First-principles data

orthorhombic Ca2ZrTiO6 (Pmm2)
functional: PBE
density: 3.805 g/cm³
mean distance to the nearest neighbour: 2.007 Å
lattice constant a: 3.907 Å
lattice constant b: 7.768 Å
mean distance from the Ca site to its 8 nearest neighbours: 2.625 Å

C15 Laves phase BaPd2 (Fd-3m), +2.4% biaxial strain in the (001) plane
functional: PET-MAD-S 1.6 (machine-learned potential)
energy relative to the unstrained cell: 3.726 meV/atom
mean in-plane stress, positive in tension: 1.392 GPa

orthorhombic Ti3Mo5N8 (Pmm2)
functional: PBEsol
calculated band gap: 0.00 eV

hexagonal Pd8Pb3Si (P-6m2)
functional: r²SCAN
energy of formation: -0.27 eV per atom

trigonal CuBiO2 (P3m1), at 4 GPa
functional: mBJ
remark: doubtful
hole mass (harmonic mean over directions): 3.155 m_e

monoclinic CaVAsO6 (Cm)
functional: vdW-DF
remark: doubtful
hole mass (harmonic mean over directions): 6.789 m_e

PtNi3Si4 (R3)
functional: r²SCAN
volume: 12.0 Å³ per atom

orthorhombic Ba2ZrTiO6 (Amm2), +1.5% biaxial strain in the (001) plane
functional: PET-OMat-S (machine-learned potential)
volume: 14.8 Å³ per atom

tetragonal Au2HgSiTe4 (I-42m)
functional: SevenNet-0 (machine-learned potential)
shear modulus (Hill average): 5.46 GPa
Young's modulus (Hill average): 15.73 GPa
elastic constant C11: 50.52 GPa
elastic constant C12: 41.62 GPa
elastic constant C13: 41.12 GPa
elastic constant C33: 49.18 GPa

InScO3 (R3c), on the lattice of GaScO3
functional: PBE
mean distance to the nearest neighbour: 2.001 Å
mean distance from the In site to its 6 nearest neighbours: 2.137 Å

Cu2HgSnS4 (I-42m)
functional: LDA
remark: doubtful: it includes the strain energy of another functional's geometry
energy of formation: -0.42 eV per atom

6R-PbI2 (R-3m)
functional: LDA
volume: 39.4 Å³ per atom
experiment: volume = 41.84 Å³/atom (diffraction)

monoclinic HfGe3O8 (P2)
functional: PBEsol
volume: 9.9 Å³ per atom

rhombohedral hafnium silicate (R-3m)
functional: LDA
calculated smallest direct gap: 4.713 eV

monoclinic AlIn5P6 (Cm)
functional: TPSS
calculated band gap: 0.97 eV

rhombohedral Pb2ZrNbO6 (R3m)
functional: LAK
density of states within about 0.2 eV of the Fermi level: 0.405 states/eV per atom

orthorhombic W2Mo2Ge3Si5 (Amm2)
functional: RPBE
remark: doubtful: it includes the strain energy of another functional's geometry
energy of formation: -0.20 eV per atom

tetragonal niobium(V) oxide (I4/mmm)
functional: revPBE
remark: doubtful: it includes the strain energy of another functional's geometry
energy of formation: -2.44 eV per atom
experiment: Nb2O5 (phase not stated): formation enthalpy = -1898.7 kJ/mol

orthorhombic AuCuSn2 (Pnnm), +2% uniaxial strain along [001]
functional: PBE
volume: 21.8 Å³ per atom

L10 iron palladium (P4/mmm), at 1.5 GPa
functional: LDA
density of states within about 0.2 eV of the Fermi level: 0.627 states/eV per atom
mean Fermi velocity: 4.661 10⁵ m/s
spin polarisation near the Fermi level: -52.68 %
largest spin moment on one atom: 2.745 μB
experiment: FePd (P4/mmm) at ambient pressure: ordered moment = 3.01 μB (for Fe, extrapolated from room temperature to 0 K, by neutron diffraction)

hexagonal indium nitride (P-6m2)
functional: HSEsol
calculated band gap: 0.00 eV
experiment: InN (phase not stated): band gap = 0.7 eV (298 K, low doping, approximate)

TiVS4 (P-3m1)
functional: PBE+D3(BJ)
density of states within about 0.2 eV of the Fermi level: 0.400 states/eV per atom
spin polarisation near the Fermi level: 6.70 %
largest spin moment on one atom: 0.672 μB

InGaSeTe (C2)
functional: revPBE
calculated band gap: 0.49 eV

tetragonal RbMgBi (P4/nmm)
functional: PBEsol
remark: without LO-TO splitting
top optical phonon: 242 cm⁻¹